Simulation summary

We ran PET-MAD-S 1.6 (machine-learned potential) on HgZnSe2 (space group P3m1) and found that its lowest Γ-point phonon frequency excluding acoustic modes (imaginary reported as negative) is 32.57 cm⁻¹.
When MgS (space group P3m1) (+2% biaxial strain in the (0001) plane, other dimensions held) is calculated with HSE06@PBE, the calculated E_gap is 4.08 eV.
We ran PBE on VPtIn (space group Amm2) and found that its maximum site-projected spin moment is 1.850 μB.
We ran PBE+U on LiAg3V4O12 (space group Cm) and found that its a-axis lattice constant is 17.70 Å, its length of lattice vector b is 3.622 Å, its cell parameter along the c axis is 8.114 Å and its conventional-cell β is 103.5 deg.
We ran LDA on IrCu2Al6 (space group P2/m) (at 8 GPa) and found that its electronic density of states near the Fermi level (within about 0.2 eV) is 0.313 states/eV per atom.
We ran PW91 on TiN (space group Fm-3m) (on the lattice of HfN) and found that its electronic density of states near the Fermi level (within about 0.2 eV) is 0.554 states/eV per atom and its Fermi-surface average of vF is 5.697 10⁵ m/s.
When a sheet of GeSb2SeTe3 is calculated with HSE06, the calculated smallest valence-to-conduction band gap at the same k-point is 0.733 eV.
When Ru2Ir (space group P-3m1) is calculated with LAK (remark: doubtful: it includes the strain energy of another functional's geometry), the formation enthalpy is 0.01 eV per atom.
We ran PBEsol on Sr2OCl2 (space group Cmmm) (at 6 GPa) and found that its average volume per atom is 20.9 Å³ per atom.
When SbBN2 (space group R3m) (on the lattice of AlBN2) is calculated with r²SCAN, the average nearest-neighbor distance ⟨dNN⟩ is 1.593 Å and the mean distance between the antimony site and the 4 closest atoms is 1.976 Å.
We ran PBEsol on T1-phase NaNbO3 (remark: doubtful) and found that its directionally averaged hole effective mass (harmonic mean) is 1.806 m_0.
When TiV2NbO8 (space group C2/m) is calculated with SCAN, the electronic density of states near the Fermi level (within about 0.4 eV) is 0.286 states/eV per atom, the spin polarisation of the electronic states near the Fermi level is 98.81 % and the maximum site-projected spin moment is 1.419 μB.
We ran PBEsol on PtNi2 (space group I4/mmm) and found that its lowest Γ-point phonon frequency excluding acoustic modes (imaginary reported as negative) is 142.8 cm⁻¹.
We ran PBE+D3 on cubic BAs (space group F-43m) and found that its calculated E_gap is 1.19 eV. Experiment gives it a band gap of 1.82 eV (zincblende).
When Hf2ZrVO8 (space group Cmmm) (-2.4% biaxial strain in the (001) plane) is calculated with PBEsol+U, the magnetization M is 0.08 μB per atom.
We ran PET-OMat-S (machine-learned potential) on Fe2IrPt3Ni2 (space group Pmmm) and found that its bulk modulus K is 140 GPa.
We ran rVV10 on CdNiCl4 (space group C2/m) (+1.2% uniaxial strain along [010]) and found that its magnetization M is 0.33 μB per atom.
We ran PBEsol on cubic PbTiO3 and found that its polycrystalline transverse sound velocity is 3.440 km/s and its θD^el is 497.5 K. Measurements on PbTiO3 (P4mm) find a Debye temperature of 337 K (polycrystal, calorimetric, specific heat).
We ran PBE on MnCoNi6 (space group P4/mmm) (-3% uniaxial strain along [001]) and found that its a-axis lattice constant is 3.586 Å, its cell parameter along the c axis is 6.899 Å, its ρ is 8.723 g cm⁻³, its average nearest-neighbor distance ⟨dNN⟩ is 2.474 Å, its shortest Ni–X distance (X in the first shell) is 2.460 Å and its first-shell Ni bond distance (max.) is 2.536 Å.
We ran PET-OMat-S (machine-learned potential) on CdS (space group P3m1) (+1.5% biaxial strain in the (0001) plane) and found that its average volume per atom is 26.6 Å³ per atom. Measurements on unstrained CdS (F-43m) find a volume of 24.81 Å³/atom (diffraction).
We ran PBE on Hf3SiO8 (space group Immm) (-1.6% uniaxial strain along [010]) and found that its average volume per atom is 11.3 Å³ per atom.
We ran MACE-MPA-0 (machine-learned potential) on CdIn4As4Se (space group R3m) and found that its polycrystalline shear modulus in the Voigt-Reuss-Hill approximation is 18.72 GPa, its Hill-averaged Young's modulus is 49.91 GPa, its c11 is 80.23 GPa, its c12 is 36.40 GPa, its c13 is 31.47 GPa and its c33 is 90.02 GPa.
We ran PBE+D3(BJ) on ordered W0.75Mo0.25S2 (space group P-6m2) (-4.5% biaxial strain in the (0001) plane) and found that its average volume per atom is 16.1 Å³ per atom.
We ran MACE-MPA-0 (machine-learned potential) on Ge2AlTaO6 (space group P4/mmm) and found that its average volume per atom is 12.0 Å³ per atom.
We ran LDA on 1T-TiSe2 (+3% biaxial strain in the (0001) plane, other dimensions held) (remark: without LO-TO splitting) and found that its highest phonon wavenumber at q = 0 (without LO–TO splitting) is 290 cm⁻¹.
When KFe2As2 (space group I4/mmm) (+0.5% uniaxial strain along [100]) is calculated with PBEsol, the average volume per atom is 18.9 Å³ per atom.
We ran r²SCAN on Cu2AgSn (space group Fm-3m) (+2.25% biaxial strain in the (001) plane) and found that its electronic density of states near the Fermi level (within about 0.2 eV) is 0.213 states/eV per atom, its Fermi-surface average of vF is 12.53 10⁵ m/s, its E_strain is 1.855 meV/atom and its average in-plane normal stress (+ tensile, − compressive) is 0.424 GPa.
We ran PBE on TiSiC2 (space group P3m1) and found that its average volume per atom is 11.8 Å³ per atom.
We ran PBEsol on a sheet of TiBr3 (-0.75% biaxial strain in its plane) and found that its magnetization M is 0.25 μB per atom.
When Ti3Co3Ge2Si (space group P-62m) is calculated with PW91, the electronic density of states near the Fermi level (within about 0.2 eV) is 0.824 states/eV per atom, the spin polarisation of the electronic states near the Fermi level is 4.62 % and the maximum site-projected spin moment is 0.098 μB.
When ordered In0.5Ga0.5Se0.5Te0.5 (space group P-6m2) is calculated with PBE+D3(BJ), the average volume per atom is 29.3 Å³ per atom.
We ran LDA+U on Sn2SbVO6 (space group Amm2) (on the lattice of Sn2SbNbO6) and found that its calculated E_gap is 1.12 eV.